{"compound": "Pb2HfNbO6", "space_group": "Fm-3m", "method": "r2SCAN+rVV10", "remark": "doubtful: it includes the strain energy of another functional's geometry", "E − E(P4/mmm) [meV/atom]": 5.84}
{"compound": "C2SiTi", "space_group": "Pmc2_1, orthorhombic", "method": "PET-MAD-S 1.6 (machine-learned potential)", "formation energy [eV per atom]": -0.29}
{"compound": "CdGeInS4Tl", "space_group": "I222, orthorhombic", "method": "PBEsol", "volume [A^3/atom]": 23.6}
{"compound": "C32H34N2O2Te2", "space_group": "P-1", "method": "r2SCAN+rVV10", "directional harmonic mean hole mass ⟨1/m_h*⟩⁻¹ [m0]": 2.579}
{"compound": "Hf3S8Zr", "space_group": "C2/m, monoclinic", "method": "HSE06+D3", "ρ [g/cm^3]": 5.238, "mean nearest-neighbour distance [Å]": 2.535}
{"compound": "CGeLuRu2", "space_group": "Cmcm, orthorhombic", "method": "PET-OMat-S (machine-learned potential)", "lowest q = 0 optical phonon frequency ν_opt (minus sign if imaginary) [cm-1]": 75.88}
{"compound": "C8H9NOS", "space_group": "P-1", "system": "at 3 GPa", "method": "MACE-MPA-0+D3(BJ) (machine-learned potential)", "volume [A^3/atom]": 9.3, "measured": "C8H9NOS (P-1) at ambient pressure: volume = 10.35 Å³/atom (223 K, diffraction)"}
{"compound": "Hf2KLaO6", "space_group": "Amm2, orthorhombic", "method": "PBEsol", "m_e* [m0]": 0.62}
{"compound": "FeSnTe4Tl2", "space_group": "I-42m, tetragonal", "method": "SOGGA", "net magnetization [μB/atom]": 0.00}
{"compound": "IrO8SSe", "space_group": "Cm, monoclinic", "method": "rev-vdW-DF2", "maximum local spin moment [Bohr magnetons]": 0.572}
{"compound": "Ge4Ir3La2Rh", "space_group": "P-4m2, tetragonal", "method": "PET-OMat-S (machine-learned potential)", "modulus of rigidity (Hill average) [GPa]": 46.91, "modulus of elasticity (Hill average) [GPa]": 126.6, "second-order elastic constant C11 [GPa]": 193.0, "second-order elastic constant C12 [GPa]": 104.7, "second-order elastic constant C13 [GPa]": 114.8, "second-order elastic constant C33 [GPa]": 205.0}
{"compound": "Ge4HfV6Zr", "space_group": "Amm2, orthorhombic", "method": "r2SCAN", "distance from vanadium to the furthest atom in its first coordination sphere [Å]": 3.312}
{"compound": "Al2GaGeRhSc3Sn", "space_group": "Imm2, orthorhombic", "method": "PET-MAD-S 1.6 (machine-learned potential)", "volume [A^3/atom]": 18.4}
{"compound": "Mn4NiPd3", "space_group": "I4/mmm, tetragonal", "method": "HSE12s", "average DOS within approximately ±0.2 eV of the Fermi level [states/eV per atom]": 0.249, "spin polarization ratio near the Fermi energy [%]": -12.68, "maximum local spin moment [Bohr magnetons]": 4.362}
{"compound": "BLiSe2", "space_group": "I-42d, tetragonal", "system": "-1.5% strain applied along the [001] axis", "method": "MS0", "volume [A^3/atom]": 17.5}
{"compound": "Nb4Pd3PtSi8", "space_group": "I-42m, tetragonal", "method": "PET-OMat-S (machine-learned potential)", "lowest q = 0 optical phonon frequency ν_opt (minus sign if imaginary) [cm-1]": 49.82}
{"compound": "Hg3Rb2S8Ti2", "space_group": "P-1, triclinic", "system": "lattice parameters set to Rb2Hg3Sn2S8 values", "method": "PBEsol", "calculated bandgap [eV]": 1.86}
{"compound": "BiC2P3Y8", "space_group": "Amm2, orthorhombic", "method": "PBEsol", "average DOS within approximately ±0.4 eV of the Fermi level [states/eV per atom]": 0.666}
{"compound": "Ca3LaNP2", "space_group": "Immm, orthorhombic", "method": "MACE-MPA-0+D3(BJ) (machine-learned potential)", "formation energy [eV per atom]": -1.24}
{"compound": "ErRbS2", "space_group": "P6_3/mmc, hexagonal", "method": "HSE06", "calculated bandgap [eV]": 3.22}
{"compound": "GeMnO2", "space_group": "Cmc2_1, orthorhombic", "system": "under biaxial strain of +2% in the (010) plane", "method": "rev-vdW-DF2", "m_e* [m0]": 0.39}
{"compound": "C7H7NO3Se", "space_group": "P-1, triclinic", "method": "HSE06+D3", "calculated bandgap [eV]": 2.95}
{"compound": "BSiSbN4", "space_group": "R3", "method": "TM", "m_e* [m0]": 0.63}
{"compound": "Au2LaMgZn2", "space_group": "C2/m, monoclinic", "method": "r2SCAN", "formation energy [eV per atom]": -0.61}
{"compound": "pyrochlore O7Ru2Y2", "system": "under biaxial strain of -2% in the (001) plane", "method": "MACE-MPA-0 (machine-learned potential)", "strain-induced change in total energy [meV/atom]": 9.189, "avg. in-plane stress (+ = tension) [GPa]": -6.075}
{"compound": "AuLi2Sb", "space_group": "F-43m, cubic", "system": "+0.75% strain applied along the [110] axis", "method": "LDA", "calculated bandgap [eV]": 0.00}
{"compound": "AgLuMo2O8", "space_group": "P-3m1, trigonal", "system": "P = 15 GPa", "method": "HSE06", "remark": "doubtful", "directional harmonic mean hole mass ⟨1/m_h*⟩⁻¹ [m0]": 3.712}
{"compound": "Fe2Ru9Pd", "space_group": "P4/mmm", "method": "rMS-RPBEl", "average DOS within approximately ±0.4 eV of the Fermi level [states/eV per atom]": 1.062, "spin polarization ratio near the Fermi energy [%]": -3.29, "maximum local spin moment [Bohr magnetons]": 2.272}
{"compound": "Ge2Zn2SeTe3", "space_group": "P3m1", "system": "on the lattice of Sn2Zn2SeTe3", "method": "HSE06", "calculated bandgap [eV]": 0.67}
{"compound": "Ac2OH4", "space_group": "R-3m", "method": "SevenNet-0 (machine-learned potential)", "remark": "without LO-TO splitting", "highest optical phonon frequency at Γ [cm-1]": 1253}
{"compound": "CSi7", "space_group": "Pm, monoclinic", "system": "P = 5 GPa", "method": "r2SCAN", "calculated bandgap [eV]": 0.00}
{"compound": "C6H4BrNO", "space_group": "P2_1, monoclinic", "method": "HSE06+D3", "calculated bandgap [eV]": 2.55}